Computed values

Calculations on TiNbPt4Al2 (P4/mmm) with PET-OMat-S (machine-learned potential) yield an elastic constant C44 of 58.72 GPa.
Calculations on AlGaHfMoO8 (Cm) with DFT (r2SCAN) yield an average electron effective mass of 2.01 mₑ.
Calculations on Hf3TaFe8 (P3m1) with SCAN yield a total magnetic moment per atom of 1.24 μ_B/atom.
Calculations on Pd₅Cu₂ (C2/m, monoclinic) (+3.6% [100]/[010] shear strain) with DFT (PBEsol) yield a density of states within about 0.2 eV of the Fermi energy of 1.248 states/eV per atom.
With DFT (PBEsol), we obtain for Fe₂GeS₂Se (Pc, monoclinic) (-2.4% uniaxial deformation along [001]) a strain energy per atom of 7.731 meV atom⁻¹ and a σ (uniaxial, tension positive) of -7.330 GPa.
With PET-OMat-S (machine-learned potential), we obtain for Sc₃AlIn₂N₆ (P31m, trigonal) a volume of 14.2 Å^3/atom.
With DFT (LDA), we obtain for Pb₂Zn₂TeSe₃ (Fmm2, orthorhombic) a lowest optical-branch frequency at the BZ center (negative for an imaginary mode) of 30.58 1/cm.
Calculations on BaSrZr₂O₆ (Amm2, orthorhombic) ((001) biaxial strain, ε = +0.5%) with DFT (PBEsol) yield a lattice parameter a of 8.359 Å, a b lattice parameter of 5.913 Å, a c-axis lattice parameter of 5.876 Å, a mass per unit volume of 5.757 g/cm3, a mean nearest-neighbour (NN) spacing of 2.218 Å and a shortest center-to-vertex distance in the Zr coordination polyhedron of 2.065 Å.
With HSE06@PBE, we obtain for GeO₂ (Cc, monoclinic) ((001) plane strained biaxially by +1.5%, remaining dimensions unchanged) a computed E_gap of 5.11 eV. In the lab, unstrained GeO2 (rutile, P42/mnm) shows a band gap of 4.68 eV.
Calculations on WSiC₂ (Pmn2₁, orthorhombic) ((010) biaxial strain, ε = +2.25%) with DFT (r2SCAN) yield a computed E_gap of 0.00 eV.
With DFT (PBEsol), we obtain for rock-salt ZrN (Fm-3m) a density of states within about 0.2 eV of the Fermi energy of 0.319 states/eV per atom, an average band velocity magnitude at E_F of 10.65 10⁵ m/s, an arithmetic mean of the Voigt and Reuss shear moduli of 159.4 GPa, a modulus of elasticity (Hill average) of 400.2 GPa, an elastic constant C11 of 585.6 GPa and an elastic constant C12 of 115.5 GPa. In the lab, it shows a shear modulus of 159 GPa (NaCl type), a Young's modulus of 510 GPa (fcc), a C11 of 471 GPa (rock salt) and a C12 of 88 GPa (rock salt).
Calculations on Pb₃HfZr₂O₉ (Cmmm, orthorhombic) with DFT (r2SCAN) yield a computed E_gap of 2.88 eV.
Calculations on wurtzite BN with hybrid DFT (HSE06) yield a computed minimum vertical band gap of 9.982 eV. When BN (hexagonal (layered), P63/mmc) is measured, the smallest direct gap is 6.42 eV (film, 300 K, photocurrent excitation spectroscopy).
Calculations on α-TeVO₄ (+3% uniaxial deformation along [100]) with DFT (PBE) yield a highest spin magnetic moment among all atomic sites of 0.992 Bohr magnetons, a strain energy per atom of 2.734 meV atom⁻¹ and a σ (uniaxial, tension positive) of 2.453 GPa.
With SevenNet-0 (machine-learned potential), we obtain for Ag₂InSn (P3m1, trigonal) (remark: without LO-TO splitting) a highest phonon wavenumber at q = 0 (without LO–TO splitting) of 130 1/cm.
Calculations on NiAs-type CrTe (P6₃/mmc, hexagonal) (-1% uniaxial deformation along [112̄0]) with WC yield a density of states within about 0.2 eV of the Fermi energy of 0.494 states/eV per atom, an average band velocity magnitude at E_F of 3.780 10⁵ m/s, a spin polarisation in the vicinity of the Fermi level of 57.32 % and a highest spin magnetic moment among all atomic sites of 3.735 Bohr magnetons. When unstrained CrTe (NiAs type, P63/mmc) is measured, the ordered moment is 2.45 μB (for Cr).
With DFT (PBE), we obtain for MgNiO₂ (P3m1, trigonal) (cell parameters taken from FeNiO₂) a highest spin magnetic moment among all atomic sites of 1.583 Bohr magnetons.
With DFT (PBE), we obtain for Eu₃GaO (Pm3̄m, cubic) a lattice parameter a of 4.951 Å, a mass per unit volume of 7.411 g/cm3, a mean nearest-neighbour (NN) spacing of 2.681 Å, a shortest center-to-vertex distance in the Eu coordination polyhedron of 2.475 Å and a maximum first-shell Eu–neighbour separation r_max of 2.475 Å.
With DFT (PBE), we obtain for Cd₂SnMgO₄ (P4mm, tetragonal) (at 7.5 GPa) a volume of 13.4 Å^3/atom.
With B3LYP, we obtain for wurtzite InSb (remark: doubtful: the run may have ended in a false, metastable or unconverged electronic or spin state) a computed minimum vertical band gap of 0.482 eV. Measurements on InSb (ZnS type, F-43m) find a band gap of 0.17 eV (298 K).
Calculations on WMoSSe₃ (P3m1, trigonal) with DFT (LDA) yield a computed minimum vertical band gap of 1.466 eV.
Calculations on MnFeNi₂ (Cmmm, orthorhombic) ((100) biaxial strain, ε = +1.2%) with DFT (PBEsol) yield a lattice parameter a of 4.909 Å, a b lattice parameter of 7.170 Å, a c-axis lattice parameter of 2.501 Å, a mass per unit volume of 8.609 g/cm3, a mean nearest-neighbour (NN) spacing of 2.454 Å and a shortest center-to-vertex distance in the Mn coordination polyhedron of 2.454 Å.
With DFT (r2SCAN), we obtain for B8 AlP ((0001) biaxial strain, ε = +0.5%) a volume of 16.1 Å^3/atom.
With optB88-vdW, we obtain for HfNb₂CN₂ (P3m1, trigonal) (+2.25% [11̄00]/[0001] shear strain) a density of states within about 0.2 eV of the Fermi energy of 0.417 states/eV per atom.